AuSb3O6 (P2/m), at 10 GPa
functional: r2SCAN meta-GGA
hole mass (harmonic mean over directions): 2.147 m_e

C8H8OSe2 (P-1), at 0.5 GPa
functional: r2SCAN+D3(BJ)
volume: 10.4 Å³ per atom

3R-cuprous ferrite
functional: DFT (PBEsol)
remark: doubtful: it relaxed to a cell whose proportions differ from the given one's by over 8%
net magnetic moment: 0.25 μB per atom
measured: saturation moment per atom = 1.25 μB (delafossite, rhombohedral, powder, in a saturating field, 8 K, pulsed-field magnetization)

S5 Te1 Zn6 (P31m, trigonal)
functional: HSE06 hybrid DFT
calculated smallest direct gap: 2.964 eV
hole mass (harmonic mean over directions): 0.448 m_e

H6 Si2 Zn1 (P21/c, monoclinic)
functional: MS0
calculated band gap: 3.02 eV

silver phosphide (Ag3P11) (Cm, monoclinic), -1% biaxial strain in the (100) plane
functional: r2SCANh
calculated band gap: 1.43 eV

Nb6V (R-3), -0.75% biaxial strain in the (0001) plane
functional: DFT (PBEsol)
volume: 16.8 Å³ per atom

C7H6FN3O4S2 (P1, triclinic)
functional: PET-OMAD-S+D3(BJ) (machine-learned potential)
volume: 10.9 Å³ per atom

Al3 As6 Ga4 In1 Sb2 (Cm, monoclinic)
functional: HSE06 hybrid DFT
mean electron effective mass: 0.09 electron masses

scheelite lutetium orthovanadate, +3% uniaxial strain along [110]
functional: r2SCAN meta-GGA
lattice constant c: 10.91 Å
density: 6.988 g/cm³
mean distance to the nearest neighbour: 1.826 Å
shortest distance from Lu to its first shell of neighbours: 2.303 Å
longest distance from Lu to its first shell of neighbours: 2.351 Å
mean transverse strain: -1.045 %
measured: LuVO4 (zircon-type, I41/amd): density = 6.266 g/cm³ (single crystal, 296 K, X-ray density, single-crystal X-ray diffraction)

lead yttrium niobium oxide (Pb2YNbO6) (C2/m, monoclinic), +0.8% biaxial strain in the (001) plane
functional: PET-OMat-S (machine-learned potential)
energy relative to the unstrained cell: 1.067 meV/atom
mean in-plane stress, positive in tension: 1.447 GPa

intermetallic MnCo3 (P-6m2, hexagonal)
functional: DFT-LDA
net magnetic moment: 0.47 μB per atom
measured: Co0.75Mn0.25 (alloy, Fm-3m): saturation moment per atom = 0.5 μB (magnetisation)

In5NSb4 (R3m)
functional: DFT-LDA
volume: 30.1 Å³ per atom

intermetallic YSn3 (I4/mmm, tetragonal)
functional: DFT (PBEsol)
volume: 25.8 Å³ per atom

intermetallic Ir4Pd5 (I4/mmm, tetragonal)
functional: DFT (PBEsol)
volume: 14.6 Å³ per atom

intermetallic Ni3Al5 (C2/m, monoclinic)
functional: optPBE-vdW
formation energy: -0.42 eV per atom

lanthanum nickel nitride (La3Ni2N6) (I4/mmm, tetragonal), on the lattice of La3Ni2O6
functional: AM05
density of states within about 0.4 eV of the Fermi level: 1.006 states/eV per atom

intermetallic LaMnIn5 (P4/mmm, tetragonal), -1% biaxial strain in the (100) plane
functional: PBEsol+DMFT
largest lasting moment of a d shell in the paramagnet: 2.887 μB
largest instantaneous moment of a d shell: 3.178 μB

calcium nickel nitride (Ca2NiN2) (I4/mmm, tetragonal)
functional: r2SCAN meta-GGA
net magnetic moment: 0.00 μB per atom

molybdenum gallium silicide (Mo2Ga3Si) (Fdd2, orthorhombic)
functional: DFT (PBEsol)
density of states within about 0.4 eV of the Fermi level: 0.394 states/eV per atom

La2GaAl2Pb (P-6m2)
functional: r2SCAN meta-GGA
volume: 26.2 Å³ per atom

potassium nickel selenide (KNi2Se2) (I4/mmm, tetragonal)
functional: DFT-LDA
calculated band gap: 0.00 eV
measured: band gap = 0 eV (a metal, no gap)

ordered W0.75Mo0.25O3 (I4mm, tetragonal), -2.4% uniaxial strain along [100]
functional: GW (G0W0@r2SCAN)
remark: doubtful
extinction coefficient at 589 nm: 0.061

ordered Ga0.5In0.5S (R-3m, rhombohedral)
functional: r2SCAN meta-GGA
elastic constant C44: 16.34 GPa
Poisson's ratio (Hill average): 0.336
longitudinal speed of sound in a polycrystal: 4.236 km/s
transverse speed of sound in a polycrystal: 2.107 km/s
elastic Debye temperature: 255.4 K